{"formula": "Sn₃Ni₂Y₂", "sg": "Cmcm, No. 63", "xc": "r²SCAN", "average Y Bader charge [e]": 1.60, "average Ni Bader charge [e]": -0.51, "average Sn Bader charge [e]": -0.73}
{"formula": "Np₃YLi₄S₈", "sg": "R-3m, No. 166", "xc": "r²SCAN shifted to the HSE06 gap", "calculated excess of the optical onset over the energy gap [eV]": 0.07, "direct absorption onset at α = 10 μm⁻¹ [eV]": 1.70, "α_direct at λ = 589 nm [per μm]": 25, "theoretical maximum power conversion efficiency of a 0.5 μm thick solar cell from direct absorption [%]": 28.6}
{"formula": "YRuIr2B", "sg": "P4/mmm", "xc": "r²SCAN", "unscreened free-carrier plasma energy ħω_p [eV]": 4.36, "minimum unscreened plasma energy over polarizations [eV]": 4.05, "position of the lowest plasmon resonance [eV]": 13.82, "solar absorptivity of the opaque material [%]": 50, "visible light transmittance of a 10 nm film [%]": 21, "hyperbolic bandwidth [eV]": 0.00}
{"formula": "C₁₄H₁₂O₄S", "sg": "Cc, No. 9", "xc": "r²SCAN+rVV10", "volume [Å3/atom]": 9.5}
{"formula": "TaNb2VN", "sg": "P4/mmm", "xc": "r²SCAN", "reflectivity for light of wavelength 450 nm [%]": 50, "reflectivity for light of wavelength 550 nm [%]": 57, "reflectivity for light of wavelength 633 nm [%]": 59, "reflectivity for light of wavelength 650 nm [%]": 59}
{"formula": "Sn₅In", "sg": "Cmmm, No. 65", "xc": "r²SCAN", "interband contribution to ε_2 at 0.5 eV": 134, "interband contribution to ε_2 at 0.75 eV": 50, "interband contribution to ε_2 at 1 eV": 33, "interband contribution to ε_2 at 1.25 eV": 33, "interband contribution to ε_2 at 1.5 eV": 32, "interband contribution to ε_2 at 2 eV": 28}
{"formula": "KTlRhF6", "sg": "P312", "xc": "HSE06", "calculated direct gap E_g^dir [eV]": 1.02}
{"formula": "PuZn₂Br₈", "sg": "C2/m, No. 12", "xc": "r²SCAN+rVV10", "m_e* along c [m_e]": 5.1}
{"formula": "IrMnNi₂O₈", "sg": "Cmmm, No. 65", "xc": "r²SCAN+U", "ρ [g/cm3]": 6.84}
{"formula": "InPt₄Y", "sg": "F-43m, No. 216", "xc": "r²SCAN", "elastic modulus c11 [GPa]": 231, "elastic modulus c12 [GPa]": 152, "elastic modulus c44 [GPa]": 75.9}
{"formula": "SnTe", "sg": "Pnma, No. 62", "xc": "r²SCAN+rVV10", "K/μ": 1.63, "longitudinal sound velocity v_L [km s⁻¹]": 2.70, "S-wave velocity V_S [km s⁻¹]": 1.57, "v_m [km s⁻¹]": 1.74, "Debye characteristic temperature [K]": 163, "κ_L,min [W m-1 K-1]": 0.32, "observed": "SnTe (Fm-3m): longitudinal speed of sound 3.23 km/s (298 K), transverse speed of sound 1838 m/s, mean speed of sound 2.066 km/s (polycrystal, 295 K, ultrasonic pulse-echo); SnTe (cubic, Fm-3m): Debye temperature 140 K"}
{"formula": "ZnMgLa₃", "sg": "Cmcm, No. 63", "xc": "r²SCAN", "remark": "metallic, and in good metals electrons carry most of the heat", "K/μ": 1.50, "longitudinal sound velocity v_L [km s⁻¹]": 3.41, "S-wave velocity V_S [km s⁻¹]": 2.03, "v_m [km s⁻¹]": 2.24, "Debye characteristic temperature [K]": 213, "κ_L,min [W m-1 K-1]": 0.42}